Simulation summary

1. C5FeSe5 (C2/c): r2SCAN direction-averaged hole mass mh (harmonic mean) 1.186 m₀
2. As3Bi3Nb4Ta2 (Cm), (100) biaxial strain, ε∥ = +3%, ε⊥ = 0: r2SCAN mean nearest-neighbour distance 2.734 Å, shortest center-to-vertex distance in the Nb coordination polyhedron 2.642 Å, maximum first-shell bond length around niobium 2.939 Å
3. C6Ge3Si (R3m): rev-vdW-DF2 ΔHf 0.78 eV per atom
4. Pb4PtSe2Te3 (I4mm): r2SCAN ρ_calc 8.711 g/cm^3, mean nearest-neighbour distance 2.903 Å, unit cell dimension a 4.368 Å, unit cell dimension c 31.26 Å, mean Pt-site bond distance (CN = 6) 2.917 Å
5. MgPd2Y3 (P4/mmm): optB86b-vdW density of states N(E) averaged over approximately EF ± 0.2 eV 0.726 states/eV per atom
6. La3LuO9Y2 (P3m1), ε_biax = -1.5% in the (10-10) plane: PBEsol mean atomic volume 14.3 Å³/atom
7. Mo2Al3 (I4/mmm): r2SCAN GH 71.34 GPa, polycrystalline Young's modulus (Hill) 185.6 GPa, stiffness matrix element C11 192.8 GPa, stiffness matrix element C12 148.4 GPa, stiffness matrix element C13 109.2 GPa, stiffness matrix element C33 280.8 GPa
8. CrIr2Te4 (C2/m): PBEsol ρ_calc 10.09 g/cm^3, mean nearest-neighbour distance 2.672 Å, unit cell dimension a 12.89 Å, lattice parameter b 4.089 Å, unit cell dimension c 7.040 Å, conventional unit-cell parameter β 122.8 deg
9. SSe7Ta3Ti (Pm): OFR2 (remark: doubtful: it includes the strain energy of another functional's geometry) ΔHf -0.96 eV per atom
10. SrCuO2 (Cmcm), +2.25% shear strain between [001] and [100]: r2SCAN density of states N(E) averaged over approximately EF ± 0.2 eV 0.169 states/eV per atom, elastic strain energy 0.824 meV per atom, shear stress σs 0.813 GPa
11. beta-dichromium nitride, at a pressure of 16 GPa: TASK density of states N(E) averaged over approximately EF ± 0.2 eV 0.958 states/eV per atom
12. Al5IrTa2 (C2/m): r2SCAN shortest center-to-vertex distance in the Al coordination polyhedron 2.760 Å, maximum first-shell bond length around aluminum 2.840 Å
13. zinc selenide (ZnSe) (R-3m): HSE06+D3 average electron effective mass 0.22 m₀; vs observed: ZnSe (F-43m): electron mass = 0.134 m_e
14. 2H-WSe2 (P63/mmc), +3.38% shear strain between [11-20] and [1-100]: TASK direction-averaged hole mass mh (harmonic mean) 0.787 m₀; vs observed: WSe2 (2H (Bernal-stacked) bilayer, P63/mmc): hole mass = 0.38 m_e (few layers, 2 layers, scanning SET compressibility)
15. Br6GaK (P1), ε_[001] = -3%, uniaxial: PBEsol computed energy gap 2.17 eV
16. Ba2InPSb (P21/m), at a pressure of 0.5 GPa: r2SCAN density of states N(E) averaged over approximately EF ± 0.2 eV 0.452 states/eV per atom